Computed values

Within r²SCAN with HSE06 band edges, the Sr self-interstitial in Ba5SrO6 [C2/m, no. 12] (remark: further charges may be stable) is found to have a transition level ε(+2/+1) measured from the VBM of 3.47 eV.
Measurements on Ni2NbSn (Fm-3m) find a volume of 14.74 Å³/atom (diffraction). Within MS2, Heusler Ni2NbSn is found to have a cell volume per atom of 14.4 Å³/atom.
The 121Sb Mössbauer spectrum of Sb2SiTe4 [R-3m] was studied in r²SCAN+rVV10, where its signed quadrupole coupling constant (QCC) of Sb equals -0.44 mm/s, its principal EFG component V_zz at the Sb site equals 1.01 ×10²¹ V/m² and its quadrupole asymmetry parameter for antimony equals 0.00.
Within DFT (r2SCAN), SrAu2Zn2In [P-3m1, no. 164] is found to have an abs(C_Q) for Au of 208 MHz and a max. NQR freq. (Au) of 104 MHz.